Calculated properties

At the DFT-r2SCAN level, Nb₃N₅ (space group Pnma) shows a volume of 10 Å³ per atom.
According to DFT-PBE, Rh₅Ga₃ (space group Pbam) has a volume of 14 Å³ per atom.
At the DFT-r2SCAN level, Na₃GdO₃ (space group I4₁32) shows a volume of 16 Å³ per atom.
According to DFT-r2SCAN, Ti4CrGa3 (space group I4/mcm) has a volume of 16 Å³ per atom.
At the r²SCAN+U level, CdMn₃O₄ (space group R3̄m) shows a volume of 11 Å³ per atom.
According to r²SCAN+rVV10, BaPbBr₄ (space group P4/mmm) has a volume of 35 Å³ per atom.
At the DFT-PBE level, YNi4B (space group P6/mmm) shows a volume of 12 Å³ per atom.
At the DFT-r2SCAN level, W₂FeNiB₂ (space group Pmn2₁) (spin-restricted) shows a volume of 10 Å³ per atom.
At the r²SCAN+U level, Mn3SbO6 (space group R3) shows a volume of 11 Å³ per atom.
According to DFT-r2SCAN, Nb₆PdSb (space group Pm3̄) has a volume of 18 Å³ per atom.
According to r²SCAN+rVV10, Sr₂CrCl₆ (space group C2/m) has a volume of 27 Å³ per atom.
At the DFT-r2SCAN level, antifluorite Ca₂Ge shows a volume of 31 Å³ per atom. In the lab, Ca2Ge (P63mc) shows a volume of 31.39 Å³/atom (diffraction).